Simulation summary

| crystal | symmetry | system | functional | result | experiment |
|---|---|---|---|---|---|
| beta-cristobalite SiO2 | I-42d | at 8 GPa | PBEsol | a 4.356 Å; c 7.396 Å; density 2.843 g/cm^3; mean nearest-neighbour distance 1.619 Å; minimum first-shell coordination distance d_min of Si 1.619 Å; maximum distance from Si to its first-shell neighbors 1.619 Å | SiO2 (hexagonal) at ambient pressure: density = 2650 kg/m³ (298 K); SiO2 (β-cristobalite, I-42d) at ambient pressure: a = 5.07, c = 7.17 Å |
| InAlP2 | P3m1 | -1.6% biaxial strain in the (0001) plane | PBEsol | a 3.935 Å; c 6.645 Å; density 3.797 g/cm^3; mean nearest-neighbour distance 2.398 Å; minimum first-shell coordination distance d_min of In 2.482 Å; maximum distance from In to its first-shell neighbors 2.541 Å | - |
| rutile tin dioxide | - | +3% biaxial strain parallel to (001) | PBEsol | a 4.916 Å; c 3.156 Å; density 6.561 g/cm^3; mean nearest-neighbour distance 2.072 Å; minimum first-shell coordination distance d_min of Sn 2.072 Å; maximum distance from Sn to its first-shell neighbors 2.133 Å | unstrained SnO2 (cassiterite, P42/mnm): density = 6.95 g/cm³ (single crystal); unstrained SnO2 (rutile type, P42/mnm): a = 4.75, c = 3.19 Å |
| Li3Au | Fm-3m | - | PBEsol | a 6.219 Å; density 6.016 g/cm^3; mean nearest-neighbour distance 2.693 Å | a = 6.302 Å (diffraction) |
| TiSiC2 | P3m1 | +1% uniaxial strain parallel to [1-100] | r2SCAN | a 3.260 Å; c 5.119 Å; density 3.544 g/cm^3; mean nearest-neighbour distance 1.916 Å; minimum first-shell coordination distance d_min of Ti 1.975 Å; maximum distance from Ti to its first-shell neighbors 2.116 Å | - |
| alpha-titanium | P63/mmc | - | PBEsol | a 2.901 Å; c 4.590 Å; density 4.752 g/cm^3; mean nearest-neighbour distance 2.841 Å; min. NN distance for Ti 2.841 Å | a = 2.952, c = 4.685 Å (polycrystal, 300 K, X-ray diffraction), density = 4.51 g/cm³ (α, hexagonal close-packed, 298 K) |
| BaAlGeH | P3m1 | -2% biaxial strain parallel to (0001) | PBEsol | a 4.243 Å; c 5.188 Å; density 4.885 g/cm^3; mean nearest-neighbour distance 2.127 Å; minimum first-shell coordination distance d_min of Ge 2.491 Å; maximum distance from Ge to its first-shell neighbors 2.491 Å | unstrained BaAlGeH (P3m1): a = 4.345, c = 5.216 Å (300 K, diffraction) |
| rutile-type osmium dioxide | - | +1% biaxial strain parallel to (001) | PBEsol | a 4.499 Å; c 3.160 Å; density 11.54 g/cm^3; mean nearest-neighbour distance 1.957 Å; minimum first-shell coordination distance d_min of Os 1.957 Å; maximum distance from Os to its first-shell neighbors 1.998 Å | unstrained OsO2 (rutile, P42/mnm): density = 11.4 g/cm³; unstrained OsO2 (tetragonal, P42/mnm): a = 4.51, c = 3.19 Å |